Formula; Symmetry; System; Theory; Remark; Result; observed
cubic ZnF₂ (zinc fluoride); Fm-3m; -; rSCAN; -; calculated band gap Eg 4.21 eV; ZnF2 (P42/mnm): band gap = 7.0 eV
rhombohedral Y₂ScAlN₄ (yttrium scandium aluminum nitride); R3m; R3m chemical order, 30% hetero-pairs; PET-OMat-S+D3(BJ) (machine-learned potential); -; average volume per atom 12.0 Å³/atom; -
Ge3SiO8; Cmmm; +1.5% biaxial strain in the (100) plane; GGA-PBE; without LO-TO splitting; top zone-centre optical mode 791 cm-1; -
hexagonal ordered Ge₀.₅Si₀.₅O₂; P6₃; at a pressure of 3 GPa; rigid-ion Morse (force field); -; average volume per atom 17.1 Å³/atom; -
tetragonal Co₂GdGeSi; I4mm; -; SCAN; -; "density of states within about 0.2 eV of the Fermi energy 0.487 states/eV per atom; spin polarization near EF 6.71 %; maximum atom-resolved spin moment 6.925 Bohr magnetons"; -
monoclinic ordered Si₀.₅Ge₀.₅; Pm; -; GGA-PBEsol; -; calculated band gap Eg 0.27 eV; Si0.5Ge0.5 (alloy, amorphous): optical gap = 1.45 eV (film, hydrogenated a-Si,Ge:H, about 50 at.% Ge, glow discharge, Tauc plot)
cubic PbFe₂SnO₆ (lead iron tin oxide); Fm-3m; -; DFT-LDA; -; "density of states within about 0.2 eV of the Fermi energy 0.369 states/eV per atom; spin polarization near EF 6.39 %; maximum atom-resolved spin moment 2.908 Bohr magnetons"; -
rhombohedral Y-Co-Ag-Bi compound Y₂CoAgBi₂; R3m; biaxial ε∥ = +2%, (0001) plane; TASK; -; calculated direct band gap 0.407 eV; -
monoclinic AlNbO₄ (aluminum niobium oxide); P2/c; -; WC; -; bulk modulus 208 GPa; -
Cu2CdWO4; I4mm; -; MS2; -; calculated direct band gap 0.664 eV; -
Ru4GeP; P4mm; -; PET-OMat-S (machine-learned potential); -; average volume per atom 14.3 Å³/atom; -
trigonal CdMgPI; P3m1; biaxial ε∥ = +0.5%, (0001) plane; PBE+D3(BJ); -; average volume per atom 30.7 Å³/atom; -
rhombohedral InAlO₃ (indium aluminum oxide); R3m; -; WC; doubtful: it includes the strain energy of another functional's geometry; formation energy from the elements -2.23 eV/atom; -
B2 AlRu; Pm-3m; uniaxial strain ∥ [001]: -4.5%, transverse dimensions constant; GGA-PBEsol; -; frequency of the lowest Γ-point optical mode (negative values denote imaginary frequencies) 343.6 cm-1; -
orthorhombic ordered Hf₀.₂₅Zr₀.₇₅O₂; C222; +3% equibiaxial strain in (100), other strain components zero; GGA-PBE; doubtful; harmonic mean of the directional hole effective masses 2.224 m_e; -
trigonal ordered Cd₀.₅Zn₀.₅S; P3m1; -; DFT-LDA; doubtful; average high-frequency dielectric constant 6.547; -
trigonal NbMoN (niobium molybdenum nitride); P3m1; -; DFT-LDA; -; average volume per atom 12.6 Å³/atom; -
GeSi7C8; R3m; +1.6% biaxial strain in the (0001) plane, other dimensions held; r²SCAN+rVV10; -; "harmonic mean of the directional hole effective masses 0.617 m_e; strain-induced change in total energy 10.03 meV atom⁻¹; mean biaxial stress (tension positive) 9.236 GPa"; -
rock-salt ScBi; Fm-3m; -; RPBE; without LO-TO splitting; top zone-centre optical mode 173 cm-1; -
orthorhombic Ru₂Ba₂N₃F₃; Fmm2; -; PET-OMAD-S (machine-learned potential); -; average volume per atom 18.6 Å³/atom; -
tetragonal CoVSi₂ (cobalt vanadium silicide); P4/mmm; -; r2SCAN meta-GGA; -; average volume per atom 11.5 Å³/atom; -
hexagonal CuZn₄As₃ (copper zinc arsenide); P-6m2; -; MACE-MPA-0 (machine-learned potential); "doubtful: it relaxed to a cell whose proportions differ from the given one's by over 8%; without LO-TO splitting"; top zone-centre optical mode 190 cm-1; -
tetragonal Cu₂CN₂; I4/mmm; -2.25% equibiaxial strain in (100), other strain components zero; MACE-MPA-0 (machine-learned potential); -; frequency of the lowest Γ-point optical mode (negative values denote imaginary frequencies) -138.1 cm-1; -
monoclinic Sn₂Ge₂SeTe₃; Cm; +1.5% uniaxial strain parallel to [001]; PW91; -; calculated band gap Eg 0.18 eV; -
ZrCrN2; P-6m2; -; SevenNet-0 (machine-learned potential); without LO-TO splitting; top zone-centre optical mode 487 cm-1; -
trigonal Zn₄Hg₄S₇Se; P3m1; -; r²SCAN+D3(BJ); -; calculated direct band gap 0.509 eV; -
monoclinic LuGaAl₂O₆ (lutetium gallium aluminum oxide); Cm; -; PBEsol+U; -; me* 0.35 m_e; -
orthorhombic TaLaN₂F₂; Cmc2₁; applied [001]–[010] shear of +3.38%; CHGNet 0.3.0 (machine-learned potential); -; "strain-induced change in total energy 1.376 meV atom⁻¹; τ_shear 0.880 GPa"; -
BiSbTe3; -; sheet; r2SCAN meta-GGA; doubtful; EA 4.37 eV; -
WSeTe; -; 2D sheet, uniaxially strained by +2.25% along a shortest lattice vector; DFT-LDA; doubtful; ionisation energy 5.58 eV; -
β-Mg₃As₂; P-3m1; biaxial ε∥ = -2%, (10-10) plane; GGA-PBEsol; -; average volume per atom 20.6 Å³/atom; unstrained Mg3As2 (Pn-3m): volume = 22.70 Å³/atom (diffraction)
Al6C3O2; R-3m; -; GGA-PBE; -; formation energy from the elements -0.69 eV/atom; -